Computed values

Compound; Space group; Functional; Remark; Result; experiment
N5 Np1 Ra4; #79; r2SCAN; -; mean atomic volume 21.9 Å3/atom; -
Ag2 S4 Sn1 Ti1; #31; r2SCAN; -; "Ag 4d orbital occupancy per atom 9.8; band center ε_4d − E_VBM of occupied Ag states -3.20 eV; Ti 3d orbital occupancy per atom 2.6; band center ε_3d − E_VBM of occupied Ti states -2.48 eV; Sn 5s orbital occupancy per atom 1.8; band center ε_5s − E_VBM of occupied Sn states -5.36 eV"; -
Zr3PdPt2In2Ga; Amm2; r2SCAN; -; "nearest-neighbour bond length d(Pd–Ga) 2.55 Å; nearest-neighbour bond length d(Pt–Ga) 2.67 Å; nearest-neighbour bond length d(Pd–In) 2.71 Å; nearest-neighbour bond length d(Zr–Pt) 2.80 Å"; -
Ag1 Ba2 Se3; #63; r²SCAN+rVV10; -; mean atomic volume 30.9 Å3/atom; -
Mo1 V3 W4; #123; r2SCAN; -; formation energy from the elements -0.09 eV atom⁻¹; -
Ga9 La1 Pd3; #12; r2SCAN; -; "La 5d PDOS at EF (states/eV/La atom) 0.55; La 4f PDOS at EF (states/eV/La atom) 0.13; Pd 4d PDOS at EF (states/eV/Pd atom) 0.26; Ga 4s PDOS at EF (states/eV/Ga atom) 0.10; Ga 4p PDOS at EF (states/eV/Ga atom) 0.20"; -
Ge3 Hf1 Ir4 Y2; #115; r2SCAN; -; mean ε2 over 800–2500 nm (interband only, no Drude term) 25; -
C4H14N16O2; #2; r²SCAN with spin–orbit coupling; -; "spin splitting ΔEVB 0.00 meV; coefficient α of the SOC-induced valence-band spin splitting 0.00 eV Å; conduction-band spin splitting 0.00 meV; spin-splitting parameter α of the conduction band 0.00 eV Å"; -
Cu1 Ga2 Ir2 Mn1 Ti2; #115; r2SCAN; -; ρλ along the worst axis 61.6 ×10⁻¹⁶ Ω m²; -
MnUTe3; Cmcm; r²SCAN+rVV10; -; formation energy from the elements -0.83 eV atom⁻¹; -
Ba2AlTe4; P21/m; r²SCAN+rVV10; -; calculated band gap 0.00 eV; -
Cd1 O6 Pd1 Sr3; #167; r2SCAN; -; "distance to the convex hull 0.0 meV atom⁻¹; cohesion energy 4.67 eV atom⁻¹; crystal density 6.18 g/cm³"; -
F8 Hg1 Na2 Tl1; #2; r2SCAN; -; electron mass 3° off the a-axis 33 m_e; -
B2 Co2 Sr1; #139; r2SCAN; -; "ratio of absorption cross-section to particle volume for a small sphere suspended in water at wavelengths of 400 to 700 nm 17 μm²/μm³; ratio of absorption cross-section to particle volume for a small sphere suspended in water at wavelengths of 700 to 1350 nm 8.0 μm²/μm³"; -
V6FeCo; P4/mmm; r2SCAN; -; formation energy from the elements -0.07 eV atom⁻¹; -
Nb1 O6 Sr2 Zn1; #12; r2SCAN; -; "nearest-neighbour bond length d(Nb–O) 1.97 Å; nearest-neighbour bond length d(Zn–O) 2.03 Å; nearest-neighbour bond length d(Sr–O) 2.56 Å"; -
AgF; Pm-3m; r2SCAN; elastically unstable; "elastic constant C11 131 GPa; elastic constant C12 76.2 GPa; elastic constant C44 -1.8 GPa"; -
N3 Pu1 W1; #161; r2SCAN; -; mean atomic volume 12.5 Å3/atom; -
H3 Nd1 O9 S2; #14; r²SCAN+rVV10; -; "in-plane electron effective mass 3.7 m_e; density-of-states mass of conduction electrons 6.5 m_e; NC (300 K) 4.1e+20 per cm³; E_CB2 − E_CB1 0.00 eV; effective mass of holes 16 m_e; hole effective mass parallel to the layers 11 m_e"; -
Bi1 In1 S3; #11; HSE06; -; calculated band gap 1.97 eV; Bi1 In1 S3 (Pnma): band gap 1.3 eV (film, 500 nm, optical absorption)
K1 Li1 S3 Th1; #63; r²SCAN+rVV10; -; "elastic constant C11 101 GPa; elastic constant C12 17.0 GPa; elastic constant C13 18.2 GPa; elastic constant C22 32.6 GPa; elastic constant C23 17.7 GPa; elastic constant C33 108 GPa"; -
Lu4PuN5; I4/mmm; r2SCAN; -; mean atomic volume 13.7 Å3/atom; -
As2 Cu1 La1 Ni1; #119; r2SCAN; -; "Im ε_inter at ħω = 3 eV 10; Im ε_inter at ħω = 5 eV 9.3"; -
F5 Mg1 V1; #15; r²SCAN+U; -; "nearest-neighbour bond length d(V–F) 1.89 Å; nearest-neighbour bond length d(Mg–F) 1.92 Å"; -